Simulation summary

CuAu-ordered InGaP<sub>2</sub> (P-4m2, no. 115)
functional: PBEsol
volume per atom: 23 Å^3/atom

Fe<sub>2</sub>Co<sub>3</sub>Pd<sub>3</sub> (P4mm, no. 99)
functional: LAK
volume per atom: 14 Å^3/atom

In<sub>2</sub>GaPAs<sub>2</sub> (Cm, no. 8), +1% (001) biaxial strain
functional: LDA
volume per atom: 25 Å^3/atom

BaSr<sub>2</sub>O<sub>3</sub> (P-3m1, no. 164), P3m1 site ordering, fraction of unlike pairs = 17%
functional: SevenNet-l3i5 (machine-learned potential)
volume per atom: 19 Å^3/atom

SnSi<sub>2</sub>C<sub>3</sub> (Cmc2<sub>1</sub>, no. 36)
functional: PBEsol
volume per atom: 12 Å^3/atom

SnSiGe2 (C2/m)
functional: PET-OMat-S (machine-learned potential)
volume per atom: 26 Å^3/atom

Ta<sub>2</sub>VCN<sub>2</sub> (Amm2, no. 38)
functional: AM05
volume per atom: 11 Å^3/atom

ZrVN<sub>2</sub> (P4/mmm, no. 123)
functional: PBEsol
volume per atom: 10 Å^3/atom

TaRuCN (P-6, no. 174)
functional: PET-OMat-S (machine-learned potential)
volume per atom: 11 Å^3/atom

HfNb<sub>3</sub>O<sub>8</sub> (P-42m, no. 111)
functional: r²SCAN
volume per atom: 11 Å^3/atom

Ge2Si3 (Imm2)
functional: optB88-vdW
volume per atom: 22 Å^3/atom

VZr<sub>2</sub>CN<sub>2</sub> (I4mm, no. 107)
functional: MACE-MPA-0 (machine-learned potential)
volume per atom: 12 Å^3/atom

YPaO4 (I41/amd)
functional: r²SCAN
volume per atom: 13 Å^3/atom

tetragonal palladous oxide (P4<sub>2</sub>/mmc, no. 131)
functional: SevenNet-0 (machine-learned potential)
volume per atom: 13 Å^3/atom
observed: volume = 12.23 Å³/atom (diffraction)

Rb3TaSe4 (I-42m)
functional: PET-OMat-S (machine-learned potential)
volume per atom: 47 Å^3/atom

FeRu (P4/mmm), +1% uniaxial strain along [100]
functional: SevenNet-l3i5 (machine-learned potential)
volume per atom: 12 Å^3/atom

ferroelectric caesium dihydrogen phosphate, -1.6% (001) biaxial strain
functional: r²SCAN
volume per atom: 14 Å^3/atom
observed: unstrained CsH2PO4 (P21): volume = 14.64 Å³/atom (diffraction)

Ni3Fe (Pmmn)
functional: PET-OMat-S (machine-learned potential)
volume per atom: 11 Å^3/atom
observed: Ni3Fe (Pm-3m): volume = 11.14 Å³/atom (diffraction)

Hf<sub>2</sub>Zr<sub>2</sub>NbN<sub>5</sub> (I4/mmm, no. 139), +1% (110) biaxial strain
functional: PBE
volume per atom: 12 Å^3/atom

NiCu<sub>2</sub>Al (Cmmm, no. 65), -3% (010) biaxial strain
functional: PBE
volume per atom: 12 Å^3/atom

Mg<sub>2</sub>Cd<sub>2</sub>SeTe<sub>3</sub> (Cm, no. 8), +1.6% strain applied along the [001] axis
functional: PET-OMAD-S+D3(BJ) (machine-learned potential)
volume per atom: 31 Å^3/atom

B33 HfNi (Cmcm, no. 63)
functional: r²SCAN
volume per atom: 16 Å^3/atom

Ga<sub>5</sub>PAs<sub>4</sub> (R3m, no. 160), -0.5% (0001) biaxial strain
functional: SevenNet-l3i5 (machine-learned potential)
volume per atom: 23 Å^3/atom

Mo<sub>2</sub>S<sub>3</sub>Se (P-6m2, no. 187), P-6m2 site ordering, fraction of unlike pairs = 15%
functional: GFN1-xTB (tight binding)
remark: doubtful: it relaxed to a cell whose proportions differ from the given one's by over 8%
volume per atom: 18 Å^3/atom

Mg2CdZn3O6 (P3m1), +2% biaxial strain in the (0001) plane
functional: PBE
volume per atom: 13 Å^3/atom

AgGaSSe (Pm, no. 6)
functional: LDA
volume per atom: 18 Å^3/atom

ε-FeSi-type nickel monosilicide
functional: PBEsol
volume per atom: 11 Å^3/atom
observed: NiSi (Pnma): volume = 12.10 Å³/atom (diffraction)

NbRuCuAl (Pmmm), +2.4% biaxial strain in the (001) plane
functional: r²SCAN
volume per atom: 15 Å^3/atom

rock-salt magnesium monoxide, +3% strain applied along the [111] axis
functional: PBEsol+D3(BJ)
volume per atom: 9 Å^3/atom
observed: unstrained MgO (Fm-3m): volume = 9.33 Å³/atom (298 K, diffraction)

Pb<sub>2</sub>SnTiO<sub>6</sub> (P4/mmm, no. 123)
functional: PBEsol
volume per atom: 13 Å^3/atom

ZnSnO<sub>2</sub> (Pmm2, no. 25)
functional: PBE+D3(BJ)
volume per atom: 16 Å^3/atom

Fe6Co5Ni (Cmmm), +0.5% biaxial strain in the (001) plane
functional: r²SCAN
volume per atom: 11 Å^3/atom